Calculations on trigonal NaRbGeF6 [P3m1] with SevenNet-l3i5 (machine-learned potential) yield a volume of 17.0 Å³ per atom.
With GFN1-xTB (tight binding), we obtain for SnSi2Ge3 [Cm] (Cm order with 50% unlike pairs) an energy relative to the Cm order with 44% unlike pairs of -9.981 meV/atom.
With DFT (PBE), we obtain for monoclinic Cu5Ni [C2/m] (-0.75% equibiaxial strain in (001)) a density of states within about 0.2 eV of the Fermi level of 0.409 states/eV per atom.
Calculations on Sc2InGaO6 [R3] with DFT (PBEsol) yield a lattice constant a of 5.272 Å, a lattice constant c of 14.18 Å, a density of 5.405 g/cm³ and a mean distance to the nearest neighbour of 2.017 Å.
Calculations on cubic Sb2Sn2O7 [Fd-3m] with DFT (PBEsol) yield a formation energy of -1.43 eV per atom.
With DFT (PBE), we obtain for tetragonal Zn3Mn [P4/mmm] a lattice constant a of 3.879 Å, a lattice constant c of 3.662 Å, a density of 7.568 g/cm³, a mean distance to the nearest neighbour of 2.667 Å, a shortest distance from Zn to its first shell of neighbours of 2.667 Å and a longest distance from Zn to its first shell of neighbours of 2.743 Å.
Calculations on trigonal MoSeTe [P3m1] with PBE+D3(BJ) yield an energy relative to the P-6m2 order with 0% unlike pairs of -0.270 meV/atom.
With DFT (PBEsol), we obtain for FeNiB [Ima2] (+3.6% biaxial strain in the (001) plane) a density of states within about 0.2 eV of the Fermi level of 0.758 states/eV per atom, a spin polarisation near the Fermi level of -34.23 %, a largest spin moment on one atom of 1.927 μB and a mean in-plane stress, positive in tension of 12.64 GPa.
With DFT (PBEsol), we obtain for monoclinic magnesium metavanadate (MgV2O6) [C2/m] (8 GPa) (remark: without LO-TO splitting) a highest zone-center phonon frequency of 935 cm⁻¹. In experiments on MgV2O6 (C2/m) at ambient pressure, the highest zone-centre phonon is 925 cm⁻¹ (powder, Raman).
With DFT (PBE), we obtain for orthorhombic zinc metasilicate (ZnSiO3) [Ibam] a longest distance from Si to its first shell of neighbours of 1.641 Å.
With DFT (PBE), we obtain for MnB4 [Pnnm] (spins ferromagnetic) a density of states within about 0.4 eV of the Fermi level of 0.203 states/eV per atom, a spin polarisation near the Fermi level of -1.20 % and a largest spin moment on one atom of 0.587 μB.
With PBE+U, we obtain for tetragonal MnMgO2 [I4_1/amd] a net magnetic moment of 0.00 μB per atom.
Calculations on body-centered cubic gold with RPBE+D3 yield a density of states within about 0.2 eV of the Fermi level of 0.296 states/eV per atom, a mean Fermi velocity of 13.63 10⁵ m/s, a shear modulus (Hill average) of 19.22 GPa, a Young's modulus (Hill average) of 54.70 GPa, an energy relative to the fcc structure of -24.21 meV/atom and a Poisson's ratio (Hill average) of 0.423. Measurements on Au (fcc, Fm-3m) find a shear modulus of 27.9 GPa and a Young's modulus of 80 GPa (298 K). Measurements on Au (phase not stated) find a Poisson's ratio of 0.42 (form not known).
Calculations on 1T-platinum ditelluride with DFT (PBEsol) yield a density of states within about 0.2 eV of the Fermi level of 0.412 states/eV per atom, a mean Fermi velocity of 5.823 10⁵ m/s, a Drude plasma energy (mean over directions) of 4.806 eV, a Drude plasma energy (in the basal plane) of 4.994 eV, a Drude plasma energy (along c) of 4.406 eV and a resistivity times mean free path, ρλ (mean over directions) of 16.23 10⁻¹⁶ Ω m². Measurements on it find a plasma energy of 3.43 eV (in the basal plane, 10 K, Drude-Lorentz fit to infrared conductivity).
Calculations on hexagonal ordered W0.5Mo0.5OS [P-6m2] (4 GPa) with PBE+D3(BJ) yield a change in volume of -5.341 %.
Calculations on rhombohedral CoRuSi4 [R-3m] with DFT (PBEsol) yield a formation energy of -0.45 eV per atom.
With DFT (PBEsol), we obtain for tetragonal HgSnPb2Te4 [P4/mmm] (remark: without LO-TO splitting) a highest zone-center phonon frequency of 116 cm⁻¹.
With DFT (PBE), we obtain for rhombohedral LuYO3 [R32] (-2% equibiaxial strain in (11-20)) a calculated smallest direct gap of 4.199 eV.
With DFT (PBE), we obtain for an isolated sheet of ordered TiPtS2Te1.5Se0.5 (remark: doubtful) a density of states within about 0.2 eV of the Fermi level of 0.258 states/eV per atom.
With PBE+D3(BJ), we obtain for hexagonal NbPBr [P-6m2] (-0.75% equibiaxial strain in (0001)) an energy relative to the unstrained cell of 0.833 meV/atom and a mean in-plane stress, positive in tension of -1.086 GPa.
Calculations on cubic SnZn2Ag [F-43m] with DFT (PBEsol) (remark: doubtful: the k-mesh, or the interpolation on it, may be too coarse) yield a density of states within about 0.2 eV of the Fermi level of 0.462 states/eV per atom.
With hybrid DFT (HSE06), we obtain for KFeTe2 [C2/c] (+1.5% biaxial strain in the (010) plane) (remark: doubtful: it includes the strain energy of another functional's geometry) an energy relative to the unstrained cell of -5.032 meV/atom.
With DFT (LDA), we obtain for colquiriite lithium calcium hexafluoroaluminate a mean electron effective mass of 0.58 electron masses.
With DFT (PBE), we obtain for orthorhombic ordered Hf0.75Zr0.25O2 [Pmm2] a mean electron effective mass of 0.91 electron masses.
Calculations on Eu3Ni6Al2 [Im-3m] with PBE+U yield a net magnetic moment of 1.96 μB per atom.
With DFT (r2SCAN), we obtain for BaIn2 [P4/nmm] (remark: doubtful) a shear modulus (Hill average) of 18.22 GPa, a Young's modulus (Hill average) of 45.63 GPa, an elastic constant C11 of 53.66 GPa, an elastic constant C12 of 24.66 GPa, an elastic constant C13 of 17.14 GPa and an elastic constant C33 of 52.05 GPa.
Calculations on orthorhombic Si2ZrO6 [Immm] with DFT (PBEsol) (remark: without LO-TO splitting) yield a highest zone-center phonon frequency of 777 cm⁻¹.
Calculations on monoclinic SnGa4O8 [C2/m] (+3% equibiaxial strain in (100)) with GFN1-xTB (tight binding) yield a volume of 11.9 Å³ per atom.
With DFT (r2SCAN), we obtain for Sn4PtTe10 [P-3m1] a density of states within about 0.4 eV of the Fermi level of 0.484 states/eV per atom.
Calculations on MnGa2PbO6 [R-3] (at 3 GPa) with hybrid DFT (HSE06) yield a largest spin moment on one atom of 2.975 μB.
With DFT (PBE), we obtain for monoclinic Ni3CoSi8 [C2/m] (-0.75% equibiaxial strain in (010)) a volume of 13.1 Å³ per atom.
Calculations on gamma-gallium(II) selenide (-2% equibiaxial strain in (0001)) with r2SCAN+D3(BJ) (remark: doubtful) yield a lattice constant c of 24.34 Å and a strain normal to the (0001) plane of 1.050 %. When unstrained GaSe (γ, R3m) is measured, a = 3.755, c = 23.92 Å.